First-principles data

Experimentally, TiO2 (P42/mnm) has a volume of 10.38 Å³/atom (diffraction). According to DFT-PBE, TiO2(B) in C2/m has a volume per atom of 12.2 Å³/atom.
At the DFT-PBE level, zircon-type VGdO4 ((110) in-plane biaxial strain of +2%) shows a max. atomic spin moment m_s of 6.779 μ_B, an E(ε) − E(0) of 5.273 meV atom⁻¹ and an average in-plane stress (tensile positive) of 3.048 GPa.
At the DFT-r2SCAN level, β-quartz GeO2 in P6222 shows an average electron effective mass of 0.39 mₑ.
According to HSE06@PBE, trigonal ordered WS0.75Se1.25 in P3m1 ((0001) in-plane biaxial strain of +3%) has a computed bandgap energy of 0.90 eV.